| Compound | Space group | System | Functional | Remark | Result | measured |
|---|---|---|---|---|---|---|
| Fe3Al2Si3O12 | Ia-3d | - | r²SCANh | - | V/N 9.5 Å³ per atom | volume = 9.57 Å³/atom (293 K, diffraction) |
| orthorhombic praseodymium scandate | - | on the r2SCAN+D4 structure | DFT-r2SCAN | of the electrons alone, at long wavelengths | refractive index n 2.14; birefringence 0.0536 | PrScO3 (Pnma): refractive index = 2.15 (film, at 400 nm, ellipsometry) |
| cubic perovskite STO | - | - | revPBE | - | maximum phonon frequency at Γ with the non-analytical term correction 711 cm^-1 | - |
| potassium tetraborate (K₂B₄O₇) | P-1, no. 2 | - | BLYP | - | V/N 12.8 Å³ per atom | volume = 11.92 Å³/atom (diffraction) |
| K2Ca(CO3)2 | R-3m | - | PBE0 | - | calculated minimum direct band gap 6.95 eV | - |
| 3R-cuprous ferrite | - | - | DFT-r2SCAN | - | formation energy from the elements -1.22 eV/atom | formation enthalpy = -127.3 kcal/mol (single crystal, 298 K) |
| hcp cadmium | - | - | OFR2 | - | bulk modulus B 53 GPa | bulk modulus = 46.7 GPa (298 K, isothermal) |
| C15 ZrMo₂ | Fd-3m, no. 227 | - | PBE0 | - | magnetic moment 0.05 μ_B/atom | - |
| O12 Rb2 Se4 Zn3 | P2₁/c, no. 14 | - | r²SCAN+D4 | - | formation energy from the elements -1.35 eV/atom | - |
| cubic cadmium fluoride | - | - | OFR2 | - | modulus of elasticity in shear (isotropic) 32.8 GPa; E_iso 89.6 GPa; isotropic Poisson ratio ν 0.367; c11 186 GPa; c12 74.8 GPa; c13 74.8 GPa | shear modulus = 33.01 GPa (fluorite, 295 K, Hill average of single-crystal constants, ultrasonic pulse), Poisson's ratio = 0.358 (fluorite, 295 K, Hill average of single-crystal constants, ultrasonic pulse), C11 = 182.7 GPa (fluorite, single crystal, 300 K, ultrasonic), C12 = 66.2 GPa (fluorite, single crystal, 295 K) |
| zinc-blende InP | F-43m | - | DFT-PBE | - | Γ-point TO mode frequency 284 cm^-1 | zone-centre TO phonon = 9.11 THz (cubic) |
| C40 niobium disilicide | P6₂22, no. 180 | - | rVV10 | - | magnetic moment 0.00 μ_B/atom | - |